Calculations on LiHfCu4 (F-43m, No. 216) with LDA (remark: doubtful: it includes the strain energy of another functional's geometry) yield a heat of formation of -0.11 eV/atom.

Calculations on InGa5ScSb7 (R3m) with optB86b-vdW (remark: doubtful: it includes the strain energy of another functional's geometry) yield a heat of formation of -0.12 eV/atom.

With DD-r2SCANH, we obtain for Y2O3 (Pbcn) (at 20 GPa) a calculated direct gap E_g,dir of 7.242 eV. When Y2O3 (bixbyite, Ia-3) at ambient pressure is measured, the band gap is 5.5 eV.

Calculations on La4N2S3 (C2/c, No. 15) (under uniaxial strain of -3% in the [010] direction) with PET-MAD-S 1.6 (machine-learned potential) yield a volume per atom of 23.5 Å3/atom.